Calculated properties

Task: estimate the r2SCAN+rVV10 result for Zr4GeC2S (P-6m2).
Answer: volume 16 Å³/atom

Task: estimate the WC result for Pd3Al (I4/mcm).
Answer: volume 14 Å³/atom

Q: What does vdW-DF3-opt1 give for NiCuAl (Cmcm) (under biaxial strain of -1.2% in the (010) plane)?
A: The volume is 11 Å³/atom.

Task: estimate the optB88-vdW result for ordered Sn0.5Ge2.5C (R3m).
Answer: volume 20 Å³/atom

Q: What does HSE06 give for SrGa4O7 (C2/c) (under uniaxial strain of +1.6% in the [001] direction)?
A: The volume is 14 Å³/atom.
Experimentally, unstrained SrGa4O7 (C2/c) has a volume of 14.11 Å³/atom (diffraction).

Q: What does vdW-DF2 give for ordered In0.75Ga0.25P (P-4m2)?
A: The volume is 27 Å³/atom.

Task: estimate the r2SCAN result for PtAu4 (I4/m) (+1.5% biaxial strain in the (100) plane).
Answer: volume 17 Å³/atom

Q: What does r2SCAN give for ScMg6Y (P4/mmm)?
A: The volume is 24 Å³/atom.